Calculated properties

According to PBEsol, VO2 (P42/mnm, no. 136) (on the lattice of SnO2) (remark: without LO-TO splitting) has a highest-frequency Γ mode without LO–TO splitting of 436 cm-1. Experimentally, unstrained VO2 (low-temperature phase, P21/c) has a highest zone-centre phonon of 710 cm⁻¹ (infrared-active, E perpendicular to a_m, infrared spectroscopy).
According to LDA, ordered In0.5Ga0.5N (P-4m2, no. 115) (remark: without LO-TO splitting) has a highest-frequency Γ mode without LO–TO splitting of 632 cm-1.
According to PET-MAD-S 1.6 (machine-learned potential), CdTiPAs (R3m) (+2% biaxial strain in the (0001) plane, other dimensions held) (remark: without LO-TO splitting) has a highest-frequency Γ mode without LO–TO splitting of 417 cm-1.
At the PBEsol level, In2BSbAs2 (Imm2, no. 44) (remark: without LO-TO splitting) shows a highest-frequency Γ mode without LO–TO splitting of 590 cm-1.
At the PET-MAD-S 1.6 (machine-learned potential) level, Pb5CdTe6 (C2/m) (remark: without LO-TO splitting) shows a highest-frequency Γ mode without LO–TO splitting of 113 cm-1.
According to PET-MAD-S 1.6 (machine-learned potential), In2AlP2As (P3m1, no. 156) (remark: without LO-TO splitting) has a highest-frequency Γ mode without LO–TO splitting of 384 cm-1.
At the CHGNet 0.3.0 (machine-learned potential) level, HfO2 (P42/nmc) (+2% biaxial strain in the (001) plane) (remark: without LO-TO splitting) shows a highest-frequency Γ mode without LO–TO splitting of 616 cm-1. As measured, unstrained HfO2 (P21/c) has a highest zone-centre phonon of 773 cm⁻¹ (Raman scattering).
According to PBEsol, MgGeN2 (Pna21) (on the lattice of MgSiN2) (remark: without LO-TO splitting) has a highest-frequency Γ mode without LO–TO splitting of 856 cm-1.
At the MACE-MPA-0 (machine-learned potential) level, gamma-TiH (P42/mmc) (+2.4% biaxial strain in the (001) plane, other dimensions held) (remark: without LO-TO splitting) shows a highest-frequency Γ mode without LO–TO splitting of 1345 cm-1.
According to MACE-MPA-0+D3(BJ) (machine-learned potential), cubic Ag2O (Pn-3m) (+1.6% biaxial strain in the (001) plane, other dimensions held) (remark: without LO-TO splitting) has a highest-frequency Γ mode without LO–TO splitting of 490 cm-1. In experiments on unstrained Ag2O (Pn-3m), the highest zone-centre phonon is 540 cm⁻¹ (powder, 300 K, far-infrared absorption).
According to SevenNet-0+D3(BJ) (machine-learned potential), PbHfSi2O8 (Imm2, no. 44) (remark: without LO-TO splitting) has a highest-frequency Γ mode without LO–TO splitting of 883 cm-1.
According to r2SCAN+rVV10, orthorhombic GeS (Pnma) (+3.6% biaxial strain in the (100) plane) (remark: without LO-TO splitting) has a highest-frequency Γ mode without LO–TO splitting of 343 cm-1.
At the PBEsol level, breithauptite (NiSb) (P63/mmc) (+2% biaxial strain in the (0001) plane) (remark: without LO-TO splitting) shows a highest-frequency Γ mode without LO–TO splitting of 274 cm-1.
At the PBEsol level, MoP (P-6m2, no. 187) (remark: without LO-TO splitting) shows a highest-frequency Γ mode without LO–TO splitting of 411 cm-1. In the lab, it shows a highest zone-centre phonon of 409 cm⁻¹ (single crystal, Raman at room temperature).
At the MACE-MPA-0 (machine-learned potential) level, Ba2TiNbO6 (P4/mmm) (at 2.5 GPa) (remark: without LO-TO splitting) shows a highest-frequency Γ mode without LO–TO splitting of 484 cm-1.
According to rigid-ion Morse (force field), BaAl2ZrO6 (P21/m) (remark: without LO-TO splitting) has a highest-frequency Γ mode without LO–TO splitting of 898 cm-1.
According to GFN1-xTB (tight binding), fluorite-type CoSi2 (+1.5% uniaxial strain along [110]) (remark: without LO-TO splitting) has a highest-frequency Γ mode without LO–TO splitting of 337 cm-1.
At the r2SCAN level, ordered Si0.5Ge0.5 (P63/mmc, no. 194) (remark: without LO-TO splitting) shows a highest-frequency Γ mode without LO–TO splitting of 266 cm-1. Experimentally, Si0.5Ge0.5 (diamond-type random alloy, Fd-3m) has a highest zone-centre phonon of 490 cm⁻¹ (film, 300 K, Raman scattering).
According to PBEsol, FeB2 (Pnma) (+2% biaxial strain in the (010) plane, other dimensions held) (remark: without LO-TO splitting) has a highest-frequency Γ mode without LO–TO splitting of 923 cm-1.
According to PBEsol, IrO2 (P42/mnm, no. 136) (+0.75% biaxial strain in the (001) plane) (remark: without LO-TO splitting) has a highest-frequency Γ mode without LO–TO splitting of 743 cm-1. Experimentally, unstrained IrO2 (rutile, P42/mnm) has a highest zone-centre phonon of 752 cm⁻¹ (A1g, highest of Raman-active modes only, Raman scattering).
At the PET-OMAD-S (machine-learned potential) level, rock-salt YSe (Fm-3m) (remark: without LO-TO splitting) shows a highest-frequency Γ mode without LO–TO splitting of 208 cm-1.
According to MACE-MPA-0 (machine-learned potential), Ti3W3C2N4 (P3m1, no. 156) (remark: without LO-TO splitting) has a highest-frequency Γ mode without LO–TO splitting of 598 cm-1.
At the PET-OMat-S (machine-learned potential) level, Zr3Mo4CrN8 (P3m1, no. 156) (remark: without LO-TO splitting) shows a highest-frequency Γ mode without LO–TO splitting of 567 cm-1.
According to TPSS, CaF2-type PtAl2 (remark: without LO-TO splitting) has a highest-frequency Γ mode without LO–TO splitting of 292 cm-1.
At the PBEsol level, wolframite-type MgWO4 (P2/c, no. 13) (+1.6% biaxial strain in the (100) plane) (remark: without LO-TO splitting) shows a highest-frequency Γ mode without LO–TO splitting of 894 cm-1. As measured, unstrained MgWO4 (wolframite, P2/c) has a highest zone-centre phonon of 916.8 cm⁻¹ (single crystal, Raman scattering).
According to PET-OMAD-S (machine-learned potential), Pb2CdS2Se (P3m1) (remark: without LO-TO splitting) has a highest-frequency Γ mode without LO–TO splitting of 227 cm-1.
At the PET-OMat-S (machine-learned potential) level, TiCoAl2 (R-3m, no. 166) (remark: without LO-TO splitting) shows a highest-frequency Γ mode without LO–TO splitting of 332 cm-1.
At the PBEsol level, CuPt-ordered In0.5Ga0.5P (R3m, no. 160) (at 1.5 GPa) (remark: without LO-TO splitting) shows a highest-frequency Γ mode without LO–TO splitting of 361 cm-1. Experiment gives In0.5Ga0.5P (alloy, F-43m) at ambient pressure a highest zone-centre phonon of 372 cm⁻¹ (infrared transmission).
According to MACE-MPA-0 (machine-learned potential), ScCrGa2 (P4/mmm, no. 123) (remark: not the ground state; without LO-TO splitting) has a highest-frequency Γ mode without LO–TO splitting of 197 cm-1.
According to PBEsol, ordered Mg0.5Zn0.5WO3 (R3, no. 146) (remark: without LO-TO splitting) has a highest-frequency Γ mode without LO–TO splitting of 707 cm-1.
According to PET-OMAD-S (machine-learned potential), zinc-blende AlP (F-43m) (+1.5% biaxial strain in the (001) plane) (remark: without LO-TO splitting) has a highest-frequency Γ mode without LO–TO splitting of 426 cm-1. Experimentally, unstrained AlP (F-43m) has a zone-centre TO phonon of 54.6 meV (300 K).
At the SevenNet-l3i5 (machine-learned potential) level, YGa2AlO6 (R3) (remark: without LO-TO splitting) shows a highest-frequency Γ mode without LO–TO splitting of 639 cm-1.